Computed values

GGA-PBE gives a neutral Pt vacancy (VPt) in platinum [Fm-3m, #225] (supercell of 27 atoms) an average nearest-neighbor outward relaxation at the defect site of -0.062 Å and a largest displacement magnitude among host-lattice atoms of 0.062 Å.

WC gives a (100)-oriented LiAg<sub>3</sub> surface [I4/mmm, #139] (d<sub>slab</sub> = 8.0 Å) (remark: doubtful: the k-mesh, or the interpolation on it, may be too coarse) a density of states within about 0.2 eV of the Fermi energy of 0.442 states/eV per atom.

PET-OMAD-S (machine-learned potential) gives In4GaAs4Sb [R3m] (remark: without LO-TO splitting) a highest optical phonon frequency at Γ of 241 cm^-1.

r2SCAN+rVV10 gives a (001)-oriented rock-salt yttrium bismuthide surface (d<sub>slab</sub> = 19.0 Å) a density of states within about 0.2 eV of the Fermi energy of 0.087 states/eV per atom.

DFT-LDA predicts that a 2D sheet of ZrSSe [P3m1, #156] (3 monolayers) has a cleaving energy of 0.26 J/m².

DFT-LDA predicts that a (11-20)-oriented Co<sub>2</sub>PBr surface [P-6m2, #187] (d<sub>slab</sub> = 4.8 Å) (remark: doubtful: it includes the strain energy of another functional's geometry) has an E<sub>surf</sub> of 1.37 J/m².

revPBE+D3(BJ) predicts that a sheet of vulcanite (CuTe) [Pmmn] (2 layers) has a work function Φ of 4.34 eV.

GGA-PBE gives a thin (110)-oriented layer of CeHfN2 (roughly 7 Å in thickness, a {100} face of the cubic parent, outermost cerium substituted with lutetium) a density of states within about 0.2 eV of the Fermi energy of 0.446 states/eV per atom.

MACE-MPA-0 (machine-learned potential) predicts that the neutral Mg vacancy (VMg) in MgZn<sub>2</sub>S<sub>2</sub>Se [P3m1, #156] (24-atom supercell, referenced to the pure elements) has an E<sub>form</sub> of 4.69 eV.

GGA-PBEsol gives a (100)-oriented Fe<sub>2</sub>ZrSi<sub>2</sub> surface [I4/mmm, #139] (d<sub>slab</sub> = 5.7 Å) (remark: doubtful) an average distance from each atom to its closest neighbor of 2.344 Å, a slab thickness d between the centres of the outermost atoms of 3.964 Å and a minimum distance between any two atoms of 2.183 Å.

GGA-PBE predicts that a (001)-oriented orthorhombic perovskite sodium tantalum oxide surface [Pnma, #62] (d<sub>slab</sub> = 11.1 Å) has an E<sub>surf</sub> of 0.95 J/m².

GGA-PBEsol predicts that neutral Ge on the Si site (GeSi) (site 1 of 2) in ordered Ge<sub>0.25</sub>Si<sub>0.75</sub>O<sub>2</sub> [C2, #5] (24-atom supercell, referenced to the pure elements) has an E<sub>form</sub> of 3.64 eV.

GGA-PBE predicts that a Bi-on-Sr substitution (BiSr) in KSrCO<sub>3</sub>F [Amm2, #38] (+2% (11-20) epitaxial strain, dopant fraction 1/4) has a cell spin magnetic moment of 1 μB and a highest spin moment of any atom of 0.227 μB.

GFN1-xTB (tight binding) predicts that NbSi<sub>3</sub>C<sub>4</sub> [R3m, #160] (remark: doubtful: the average over energy may be far from the value at the Fermi level itself, and can even change the other way) has a density of states within about 0.4 eV of the Fermi energy of 0.456 states/eV per atom.

GGA-PBEsol predicts that neutral S on the Se site (SSe) in MgCdSSe [Pmm2, #25] (supercell of 32 atoms) has an average nearest-neighbor outward relaxation at the defect site of -0.090 Å and a largest displacement magnitude among host-lattice atoms of 0.099 Å.

DFT-LDA predicts that a Bi-on-Ge substitution (BiGe) (site 2 of 4) in ordered Sn<sub>0.125</sub>Si<sub>0.375</sub>Ge<sub>0.5</sub> [P3m1, #156] (1 in every 16 substituted) has a density of states within about 0.4 eV of the Fermi energy of 0.166 states/eV per atom.

GGA-PBE predicts that a (10-10)-oriented slab of niobium mononitride (thickness: approx. 8 Å) has a density of states within about 0.2 eV of the Fermi energy of 0.469 states/eV per atom.

GGA-PBEsol gives a (100)-oriented ordered PdGe<sub>0.5</sub>Si<sub>0.5</sub> surface [Pmn2<sub>1</sub>, #31] (d<sub>slab</sub> = 7.0 Å) (remark: doubtful: it includes the strain energy of another functional's geometry) an E<sub>surf</sub> of 1.37 J/m².

revPBE gives MnVN<sub>2</sub> [R-3m, #166] a net magnetic moment μ of 0.91 μB/atom.

PW91 gives a (100)-oriented Pb<sub>3</sub>Si<sub>2</sub>C surface [I-4m2, #119] (d<sub>slab</sub> = 6.2 Å) a work function Φ of 3.96 eV.

GLLB-SC gives a (10-10)-oriented cadmium sulphide surface [P6<sub>3</sub>/mmc, #194] (d<sub>slab</sub> = 13.2 Å) a calculated energy band gap of 1.41 eV. Experiment gives bulk CdS (hexagonal, P63mc) a band gap of 2.42 eV.

r2SCAN meta-GGA gives the neutral Ti vacancy (VTi) in L12 TiRh<sub>3</sub> (supercell of 32 atoms) a density of states within about 0.4 eV of the Fermi energy of 0.914 states/eV per atom.

r2SCAN+D3(BJ)-ATM gives the neutral Mo vacancy (VMo) in KMo<sub>3</sub>Se<sub>3</sub> [P6<sub>3</sub>/m, #176] (supercell of 28 atoms) a calculated largest spacing between adjacent energy levels near the Fermi level of 0.249 eV and a calculated gap between the highest occupied and lowest unoccupied levels of 0.000 eV.

GGA-PBE gives Fe<sub>4</sub>Co<sub>3</sub>NiAl<sub>8</sub> [Pm-3m, #221] a B<sub>0</sub> of 178 GPa.

GGA-PBEsol gives titania [P3<sub>2</sub>21, #154] a mass per unit volume of 2.244 g/cm³, an average distance from each atom to its closest neighbor of 1.808 Å, a unit cell dimension a of 5.713 Å, a lattice parameter c of 6.273 Å and a mean interatomic distance between titanium and its 4 nearest neighbouring atoms of 1.808 Å. Experiment gives TiO2 (phase not stated) a density of 4.2 g/cm³ (300 K).

rigid-ion Morse (force field) gives Ba<sub>4</sub>ZrSnTi<sub>2</sub>O<sub>12</sub> [Pmm2, #25] (remark: doubtful) a B<sub>0</sub> of 164 GPa.

GGA-PBE predicts that GaAlAsSb [P3m1] (remark: without LO-TO splitting) has a highest optical phonon frequency at Γ of 346 cm^-1.

GGA-PBEsol gives h-zirconium ruthenium phosphide a unit cell dimension a of 6.412 Å, a lattice parameter c of 3.772 Å, a mass per unit volume of 8.282 g/cm³, an average distance from each atom to its closest neighbor of 2.527 Å and a minimum distance between any two atoms of 2.451 Å. As measured, it has a = 6.459, c = 3.778 Å (powder X-ray diffraction).

optB86b-vdW predicts that a Zr-on-Ti substitution (ZrTi) (site 2 of 3) in Ba<sub>2</sub>SrTi<sub>3</sub>O<sub>9</sub> [P4mm, #99] (1 in every 6 substituted) (remark: doubtful: it includes the strain energy of another functional's geometry) has a substitution energy E<sub>sub</sub> of -0.80 eV.

GGA-PBEsol predicts that HfV<sub>2</sub>TiO<sub>8</sub> [Pmmm, #47] has a formation energy per atom of -2.84 eV atom⁻¹.

HSE06@PBE predicts that a (11-20)-oriented ordered Cd<sub>0.5</sub>Zn<sub>0.5</sub>O surface [P3m1, #156] (d<sub>slab</sub> = 3.4 Å) has a calculated E<sub>g</sub>^dir of 2.943 eV.

DFT-LDA gives lithium tantalate [Cmcm, #63] a calculated largest spacing between adjacent energy levels near the Fermi level of 3.621 eV and a calculated gap between the highest occupied and lowest unoccupied levels of 3.621 eV. When LiTaO3 (R3c) is measured, the band gap is 4.8 eV.